Calculated properties

When ilmenite NbLiO$_{3}$ is calculated with GGA-PBE, the formation energy is -2.6 eV atom⁻¹. Experimentally, NbLiO3 (rhombohedral, R3c) has a formation enthalpy of -1342 kJ/mol (powder, 298 K, oxide melt solution calorimetry with thermochemical cycle).
When Ba$_{5}$Po$_{3}$F$_{4}$ in P4/mmm is calculated with r2SCAN+rVV10, the formation energy is -3.0 eV atom⁻¹.